YSeS [P1] by DFT-r2SCAN -> cell volume per atom 24.8 Å3/atom
PbCl2F [I4/mmm, no. 139] by DFT-r2SCAN -> cell volume per atom 32.4 Å3/atom
FeGa4In [I4/mcm, no. 140] by DFT-r2SCAN -> cell volume per atom 17.7 Å3/atom
Cu2Al2S3Te [C2, no. 5] by DFT-HSE06 -> cell volume per atom 20.6 Å3/atom
Mg5Zr4 [I4/mmm] by DFT-PBEsol -> cell volume per atom 22.2 Å3/atom
wurtzite ZnTe by Stillinger-Weber (force field) -> cell volume per atom 28.4 Å3/atom [experiment: volume 27.59 Å³/atom (diffraction)]
BaS [P63/mmc, no. 194] by DFT-r2SCAN -> cell volume per atom 32.6 Å3/atom [experiment: BaS (Fm-3m): volume 32.58 Å³/atom (diffraction)]
CoAl3 [P42/mnm, no. 136] by PET-OMat-S (machine-learned potential) -> cell volume per atom 15.4 Å3/atom
SnGe6Si [I-4] by GFN1-xTB (tight binding) -> cell volume per atom 24.7 Å3/atom
Rb3NbSeSTe2 [Cm, no. 8] by r2SCAN+rVV10 -> cell volume per atom 38.2 Å3/atom
Np2Rh2In [P4/mbm] by PET-OMat-S (machine-learned potential) -> cell volume per atom 20.9 Å3/atom
MnFePtNi3 [P4mm] by DFT-PBEsol -> cell volume per atom 11.8 Å3/atom
CePdIn4 [Cmcm, no. 63] by DFT-PBEsol -> cell volume per atom 22.7 Å3/atom
BaSr4Ca8 [C2/m, no. 12] by DFT-PBEsol -> cell volume per atom 45.3 Å3/atom
Sn2Si5C [I-4, no. 82] by PBE0 -> cell volume per atom 19.6 Å3/atom
RhPdAs [P4/nmm, no. 129] by PET-OMat-S (machine-learned potential) -> cell volume per atom 15.9 Å3/atom